InP (indium phosphide), -1.5% biaxial strain in the (110) plane by PET-MAD-S 1.6 (machine-learned potential) => mean phonon thermal conductivity κph at a temperature of 300 K 71.01 W m-1 K-1, lattice thermal conductivity (κxx + κyy + κzz)/3 at 300 K with one isotope per element 71.78 W m-1 K-1 [experimental value: unstrained InP (zincblende, F-43m): thermal conductivity 68 W/(m K) (298 K)]
ordered Al0.75Ga0.25N (P63mc) by DFT-r2SCAN => mean phonon thermal conductivity κph at a temperature of 300 K 126.2 W m-1 K-1, lattice thermal conductivity κ⊥ (normal to c) at 300 K 124.6 W m-1 K-1, lattice thermal conductivity parallel to c (300 K) 129.4 W m-1 K-1, lattice thermal conductivity (κxx + κyy + κzz)/3 at 300 K with one isotope per element 131.2 W m-1 K-1
CdMg2O3 (P-3m1), -0.8% biaxial strain in the (10-10) plane by PET-MAD-S 1.6 (machine-learned potential) => mean phonon thermal conductivity κph at a temperature of 300 K 9.926 W m-1 K-1, lattice thermal conductivity κ⊥ (normal to c) at 300 K 11.02 W m-1 K-1, lattice thermal conductivity parallel to c (300 K) 7.745 W m-1 K-1, lattice thermal conductivity (κxx + κyy + κzz)/3 at 300 K with one isotope per element 10.24 W m-1 K-1
AlBP2 (P3m1), at 3 GPa by PET-OMAD-S (machine-learned potential) => mean phonon thermal conductivity κph at a temperature of 300 K 60.53 W m-1 K-1, lattice thermal conductivity κ⊥ (normal to c) at 300 K 65.19 W m-1 K-1, lattice thermal conductivity parallel to c (300 K) 51.20 W m-1 K-1, lattice thermal conductivity (κxx + κyy + κzz)/3 at 300 K with one isotope per element 61.51 W m-1 K-1
In2AlN3 (P3m1), at 15 GPa by PET-OMAD-S (machine-learned potential) => mean phonon thermal conductivity κph at a temperature of 300 K 51.60 W m-1 K-1, lattice thermal conductivity κ⊥ (normal to c) at 300 K 62.08 W m-1 K-1, lattice thermal conductivity parallel to c (300 K) 30.64 W m-1 K-1, lattice thermal conductivity (κxx + κyy + κzz)/3 at 300 K with one isotope per element 51.85 W m-1 K-1
SrO (strontium oxide) (P63/mmc) by PET-OMat-S (machine-learned potential) => mean phonon thermal conductivity κph at a temperature of 300 K 18.78 W m-1 K-1, lattice thermal conductivity κ⊥ (normal to c) at 300 K 14.67 W m-1 K-1, lattice thermal conductivity parallel to c (300 K) 27.02 W m-1 K-1, lattice thermal conductivity (κxx + κyy + κzz)/3 at 300 K with one isotope per element 18.87 W m-1 K-1 [experimental value: SrO (Fm-3m): thermal conductivity 12 W/(m K) (300 K), thermal conductivity 10 W/(m K) (300 K); SrO (rocksalt, Fm-3m): thermal conductivity 0.12 W/(cm K) (298 K)]
ordered ZnS0.25Te0.75 (Pmm2) by PET-MAD-S 1.6 (machine-learned potential) => mean phonon thermal conductivity κph at a temperature of 300 K 11.39 W m-1 K-1, lattice thermal conductivity (κxx + κyy + κzz)/3 at 300 K with one isotope per element 11.82 W m-1 K-1
As2BGa (P-4m2), at 12 GPa by PET-OMAD-S+D3(BJ) (machine-learned potential) => mean phonon thermal conductivity κph at a temperature of 300 K 54.92 W m-1 K-1, lattice thermal conductivity κ⊥ (normal to c) at 300 K 61.92 W m-1 K-1, lattice thermal conductivity parallel to c (300 K) 40.90 W m-1 K-1, lattice thermal conductivity (κxx + κyy + κzz)/3 at 300 K with one isotope per element 56.69 W m-1 K-1
CdAs2 (cadmium diarsenide) (Pna21) by PET-OMAD-S (machine-learned potential) => mean phonon thermal conductivity κph at a temperature of 300 K 3.277 W m-1 K-1, lattice thermal conductivity (κxx + κyy + κzz)/3 at 300 K with one isotope per element 3.298 W m-1 K-1
hexagonal cadmium telluride by DFT-r2SCAN => mean phonon thermal conductivity κph at a temperature of 300 K 5.417 W m-1 K-1, lattice thermal conductivity κ⊥ (normal to c) at 300 K 5.270 W m-1 K-1, lattice thermal conductivity parallel to c (300 K) 5.711 W m-1 K-1, lattice thermal conductivity (κxx + κyy + κzz)/3 at 300 K with one isotope per element 5.498 W m-1 K-1 [experimental value: CdTe (F-43m): thermal conductivity 0.06 W/(cm K), or 6 W/(m K) (298 K, approximate value), thermal conductivity 7.5 W/(m K) (300 K); CdTe (sphalerite, F-43m): thermal conductivity 5.85 W/(m K) (300 K)]
rock-salt magnesium telluride, at 1 GPa by PET-OMat-S (machine-learned potential) => mean phonon thermal conductivity κph at a temperature of 300 K 5.391 W m-1 K-1, lattice thermal conductivity (κxx + κyy + κzz)/3 at 300 K with one isotope per element 5.501 W m-1 K-1
hexagonal cadmium selenide by DFT-PBEsol => mean phonon thermal conductivity κph at a temperature of 300 K 7.863 W m-1 K-1, lattice thermal conductivity κ⊥ (normal to c) at 300 K 7.634 W m-1 K-1, lattice thermal conductivity parallel to c (300 K) 8.321 W m-1 K-1, lattice thermal conductivity (κxx + κyy + κzz)/3 at 300 K with one isotope per element 8.075 W m-1 K-1 [experimental value: thermal conductivity 9 W/(m K) (300 K, approximate), thermal conductivity 6.2 W/(m K) (hexagonal, point group 6mm, single crystal, in the basal plane, 293 K), thermal conductivity 6.9 W/(m K) (hexagonal, point group 6mm, single crystal, along c, 293 K)]
alpha-quartz SiO2 (P3221), at 4 GPa by PET-OMat-S (machine-learned potential) => mean phonon thermal conductivity κph at a temperature of 300 K 9.955 W m-1 K-1, lattice thermal conductivity κ⊥ (normal to c) at 300 K 7.024 W m-1 K-1, lattice thermal conductivity parallel to c (300 K) 15.82 W m-1 K-1, lattice thermal conductivity (κxx + κyy + κzz)/3 at 300 K with one isotope per element 9.985 W m-1 K-1 [experimental value: SiO2 (low quartz, P3121) at ambient pressure: thermal conductivity 6.2 W/(m K) (single crystal, in the basal plane, 298 K); SiO2 (quartz, P3121) at ambient pressure: thermal conductivity 8.8 W/(m K) (283 K, soil constituent), thermal conductivity 11.1 W/(m K) (single crystal, along c, 311 K, high vacuum apparatus)]
fluorite-type strontium chloride (Fm-3m), -1.5% biaxial strain in the (001) plane by PET-MAD-S 1.6+D3(BJ) (machine-learned potential) => mean phonon thermal conductivity κph at a temperature of 300 K 3.671 W m-1 K-1, lattice thermal conductivity κ⊥ (normal to c) at 300 K 3.670 W m-1 K-1, lattice thermal conductivity parallel to c (300 K) 3.671 W m-1 K-1, lattice thermal conductivity (κxx + κyy + κzz)/3 at 300 K with one isotope per element 3.704 W m-1 K-1 [experimental value: unstrained SrCl2 (Fm-3m): thermal conductivity 2.3 W/(m K) (300 K)]
CaCN2 (R-3m) by DFT-PBEsol => mean phonon thermal conductivity κph at a temperature of 300 K 17.68 W m-1 K-1, lattice thermal conductivity κ⊥ (normal to c) at 300 K 17.38 W m-1 K-1, lattice thermal conductivity parallel to c (300 K) 18.27 W m-1 K-1, lattice thermal conductivity (κxx + κyy + κzz)/3 at 300 K with one isotope per element 17.93 W m-1 K-1
2H-molybdenum ditelluride (P63/mmc) by rVV10 => mean phonon thermal conductivity κph at a temperature of 300 K 14.14 W m-1 K-1, lattice thermal conductivity κ⊥ (normal to c) at 300 K 20.04 W m-1 K-1, lattice thermal conductivity (κxx + κyy + κzz)/3 at 300 K with one isotope per element 15.01 W m-1 K-1 [experimental value: thermal conductivity 19 W/(m K) (single crystal, in the basal plane, 300 K, beam-offset TDTR)]
cubic silicon nitride, +1.6% uniaxial strain along [001] by PET-OMAD-S (machine-learned potential) => mean phonon thermal conductivity κph at a temperature of 300 K 106.0 W m-1 K-1, lattice thermal conductivity κ⊥ (normal to c) at 300 K 107.2 W m-1 K-1, lattice thermal conductivity parallel to c (300 K) 103.5 W m-1 K-1, lattice thermal conductivity (κxx + κyy + κzz)/3 at 300 K with one isotope per element 109.1 W m-1 K-1 [experimental value: unstrained Si3N4 (P63/m): thermal conductivity 30 W/(m K) (ceramic, hot-pressed with sintering aids), thermal conductivity 69 W/(m K) (in the basal plane, 300 K); unstrained Si3N4 (β, P63/m): thermal conductivity 180 W/(m K) (along c, individual grain in sintered ceramic, thermoreflectance microscopy)]
Al2BP3 (P3m1) by PET-OMat-S (machine-learned potential) => mean phonon thermal conductivity κph at a temperature of 300 K 27.92 W m-1 K-1, lattice thermal conductivity κ⊥ (normal to c) at 300 K 26.96 W m-1 K-1, lattice thermal conductivity parallel to c (300 K) 29.84 W m-1 K-1, lattice thermal conductivity (κxx + κyy + κzz)/3 at 300 K with one isotope per element 28.02 W m-1 K-1
hexagonal gallium(II) sulfide by PET-MAD-S 1.6+D3(BJ) (machine-learned potential) => mean phonon thermal conductivity κph at a temperature of 300 K 24.83 W m-1 K-1, lattice thermal conductivity κ⊥ (normal to c) at 300 K 36.20 W m-1 K-1, lattice thermal conductivity parallel to c (300 K) 2.073 W m-1 K-1, lattice thermal conductivity (κxx + κyy + κzz)/3 at 300 K with one isotope per element 26.76 W m-1 K-1 [experimental value: thermal conductivity 10 W/(m K) (single crystal, in the basal plane, 295 K, steady-state heat flow)]
AsB4Sb3 (I-42m) by PET-OMAD-S (machine-learned potential) => mean phonon thermal conductivity κph at a temperature of 300 K 108.5 W m-1 K-1, lattice thermal conductivity κ⊥ (normal to c) at 300 K 113.0 W m-1 K-1, lattice thermal conductivity parallel to c (300 K) 99.56 W m-1 K-1, lattice thermal conductivity (κxx + κyy + κzz)/3 at 300 K with one isotope per element 125.3 W m-1 K-1
BeCd3Te4 (Pmm2) by PET-MAD-S 1.6 (machine-learned potential) => mean phonon thermal conductivity κph at a temperature of 300 K 4.354 W m-1 K-1, lattice thermal conductivity (κxx + κyy + κzz)/3 at 300 K with one isotope per element 4.434 W m-1 K-1
Al3P2As (I-4m2), at 3 GPa by PET-MAD-S 1.6 (machine-learned potential) => mean phonon thermal conductivity κph at a temperature of 300 K 60.52 W m-1 K-1, lattice thermal conductivity κ⊥ (normal to c) at 300 K 67.62 W m-1 K-1, lattice thermal conductivity (κxx + κyy + κzz)/3 at 300 K with one isotope per element 60.52 W m-1 K-1
sinoite (disilicon dinitride oxide), +4.5% biaxial strain in the (001) plane by PET-OMAD-S (machine-learned potential) => mean phonon thermal conductivity κph at a temperature of 300 K 98.80 W m-1 K-1, lattice thermal conductivity (κxx + κyy + κzz)/3 at 300 K with one isotope per element 100.7 W m-1 K-1
rutile zinc fluoride (P42/mnm) by PET-MAD-S 1.6 (machine-learned potential) => mean phonon thermal conductivity κph at a temperature of 300 K 7.276 W m-1 K-1, lattice thermal conductivity κ⊥ (normal to c) at 300 K 6.483 W m-1 K-1, lattice thermal conductivity parallel to c (300 K) 8.861 W m-1 K-1, lattice thermal conductivity (κxx + κyy + κzz)/3 at 300 K with one isotope per element 7.351 W m-1 K-1